{"compound": "Sc2Rh4Cu2B", "space_group": "I4/mmm", "method": "BEEF-vdW", "density of states N(E) averaged over approximately EF ± 0.4 eV [states/eV per atom]": 0.343}
{"compound": "L21 CeCu2In", "method": "GGA-PBEsol", "a-axis length [Å]": 6.635, "experiment": "a = 6.791 Å (diffraction)"}
{"compound": "rutile NiF2", "method": "BEEF-vdW", "maximum site-projected spin moment [μ_B]": 1.639, "experiment": "ordered moment 2 μB (rutile, for Ni)"}
{"compound": "V3Ni", "space_group": "Pm-3n", "system": "Mo substituting for V, 1 in 24", "method": "GGA-PBEsol", "density of states N(E) averaged over approximately EF ± 0.4 eV [states/eV per atom]": 1.331}
{"compound": "Cd2Hg3S2Te3", "space_group": "R3m", "method": "GGA-PBEsol", "E_form [eV/atom]": -0.27}
{"compound": "Nb2WSe2Te4", "space_group": "P3m1", "method": "r²SCAN+rVV10", "a-axis length [Å]": 3.529, "c lattice constant [Å]": 21.43}
{"compound": "Ba2Au5Ag5", "space_group": "Pmmm", "system": "Ca substituting for Ba (next to 12 Ag and 6 Au), 1 in 4", "method": "MS-PBEl", "density of states N(E) averaged over approximately EF ± 0.4 eV [states/eV per atom]": 0.364}
{"compound": "ScSH (11-20) surface", "space_group": "P-6m2", "system": "6.9 Å slab", "method": "r²SCAN+D3(BJ)-ATM", "calculated E_gap [eV]": 1.83}